Calculated properties

HSE12s run on Sc2Cu2Sn [P4/mbm], (101) surface, 9.3 Å film finished: calculated E_gap = 0.00 eV
r2SCAN run on TiMo2(110) surface [I4/mmm], 8.8 Å film finished: vacuum work function = 4.53 eV
PBEsol+U run on cesium monouranate (Cs2UO4) [I4/mmm], (100) facet, 8.7 Å film finished: conduction band minimum below the vacuum level = 1.51 eV
r2SCAN run on silicon dioxide (SiO2) [P6322], substitutional Pb impurity at the Si site, 1 in 12 (remark: doubtful: the cell isn't fully relaxed) finished: calculated largest Eg near the Fermi energy = 3.500 eV, calculated HOMO-LUMO energy gap ΔEHL = 2.873 eV [experimental value: undoped SiO2 (phase not stated): band gap 9.0 eV (300 K)]
LDA run on FeCoPd2(100) surface [I4/mmm], 7.5 Å film finished: N(E) within ~0.2 eV of EF = 1.032 states/eV per atom, spin polarization around the Fermi energy = -69.42 %, maximum spin magnetic moment on a single atom = 3.130 μ_B
SevenNet-0+D3(BJ) (machine-learned potential) run on Y2BiCu3O6 [C2/m] finished: ΔEf = -1.90 eV per atom
r2SCAN run on Ru4Ir [P-6m2], substitutional Pd impurity at the Ru site (site 1 of 5), 12.5% Pd finished: lattice parameter a = 2.718 Å, unit-cell edge length c = 21.63 Å, ⟨dNN⟩ (dopant site, 12-fold coordination) = 2.747 Å, ΔV_atom/V_atom = 1.032 %
PBEsol run on Pt5Ag3 [Cm], neutral O interstitial defect, 32-atom cell, Pt-rich finished: energy of formation = 1.54 eV
LDA run on PbGeI4 [C2/m], nanosheet, 2 layers finished: conduction band minimum below the vacuum level = 4.26 eV
mBEEF run on 2H-YCuO2, substitutional Hg impurity at the Cu site, 1 in 8 finished: total magnetic moment per cell = 1 μ_B, maximum spin magnetic moment on a single atom = 0.285 μ_B
rev-vdW-DF2 run on Ba4PoI4(110) surface [C2/m], 9.2 Å film (remark: doubtful: it includes the strain energy of another functional's geometry) finished: surface energy = 0.46 J/m^2
HSE06 run on V3Pd4 [Cmmm], substitutional Zn impurity at the Pd site (15-fold site), 1 in 16 finished: N(E) within ~0.4 eV of EF = 0.662 states/eV per atom
TM run on Ir3Sn7 [Im-3m] finished: N(E) within ~0.4 eV of EF = 0.282 states/eV per atom
r²SCAN+SOC run on Hf3ZrGaSi [C2] finished: calculated E_gap = 0.00 eV
HSE06 run on NbVB(001) surface [I4/mmm], 13.0 Å film finished: N(E) within ~0.2 eV of EF = 0.475 states/eV per atom
HSE06 run on WMoS2Te2 [P-3m1] finished: calculated HOMO-LUMO energy gap ΔEHL = 0.065 eV
PBEsol+D3(BJ) run on Ga3NP2(010) surface [Imm2], 5.5 Å film finished: IP = 5.55 eV
TM run on B2 VRu [Pm-3m], substitutional Mn impurity at the vanadium site, 25% Mn finished: spin polarization around the Fermi energy = 24.88 %, total magnetic moment per cell = 4.658 μ_B, maximum spin magnetic moment on a single atom = 3.286 μ_B
HSE06 run on TaWMo, (100) film, about 13 Å thick, with Ti for the outermost Mo finished: calculated E_gap = 0.00 eV
r2SCAN run on Ca5LaN4(010) surface [C2/m], 3.6 Å film finished: vacuum work function = 2.22 eV
HSE06 run on BeCu2I4(101) surface [I-42m], 15.8 Å film finished: surface energy = 0.07 J/m^2
LDA run on AgZn5 [P-62m], neutral Zn-on-Ag antisite, 36-atom cell (remark: doubtful) finished: N(E) within ~0.4 eV of EF = 0.214 states/eV per atom
HSE06+D3(BJ) run on Sn2WMoS8 [P3m1], neutral Sn vacancy (site 1 of 2), 36-atom cell finished: calculated HOMO-LUMO energy gap ΔEHL = 0.000 eV
LDA run on MnTa2F12 [P-1], nanosheet, 1 layer (remark: doubtful: it includes the strain energy of another functional's geometry) finished: ΔEf = -3.31 eV per atom
r²SCAN+rVV10 run on MnFeSi [P3m1], neutral Si on the Fe site (next to 2 Mn and 6 Si), 36-atom cell (remark: not the ground state; doubtful) finished: total magnetic moment per cell = 14 μ_B, maximum spin magnetic moment on a single atom = 2.710 μ_B
HSE06 run on Mg2Ru2P(100) surface [P4/mbm], 6.0 Å film (remark: doubtful: the k-mesh, or the interpolation on it, may be too coarse) finished: vacuum work function = 3.46 eV
PBEsol run on WMnRu2 [Fm-3m], substitutional Nb impurity at the W site, 1 in 8 finished: N(E) within ~0.4 eV of EF = 0.594 states/eV per atom, spin polarization around the Fermi energy = 27.37 %, total magnetic moment per cell = 35.68 μ_B, maximum spin magnetic moment on a single atom = 3.528 μ_B
B1WC run on SrRu2O6 [P-31m] (remark: doubtful) finished: calculated largest Eg near the Fermi energy = 0.529 eV, calculated HOMO-LUMO energy gap ΔEHL = 0.529 eV [experimental value: band gap 0.4 eV (single crystal, 10 K, Ru L3 RIXS)]
LDA run on Ti5Mo(001) surface [P-1], 19.8 Å film (remark: doubtful: it includes the strain energy of another functional's geometry) finished: surface energy = 1.98 J/m^2
r²SCAN+rVV10+SOC run on silver aluminium sulfide (AgAlS2) [P3m1] finished: calculated largest Eg near the Fermi energy = 2.311 eV, calculated HOMO-LUMO energy gap ΔEHL = 2.311 eV [experimental value: AgAlS2 (I-42d): band gap 3.13 eV (single crystal, room-temperature gap)]
r²SCAN+rVV10 run on ZrGe2Si3N8 [Imm2], substitutional C impurity at the N site (next to 1 Ge and 3 Si), 1 in 16 (remark: doubtful: it includes the strain energy of another functional's geometry) finished: substitutional energy = 3.50 eV
r2SCAN run on LaBiO2Te [I4mm], Pb substituting for Bi, 1 in 5 finished: lattice parameter a = 4.076 Å, unit-cell edge length c = 13.20 Å, ⟨dNN⟩ (dopant site, 4-fold coordination) = 2.523 Å, ΔV_atom/V_atom = 2.921 %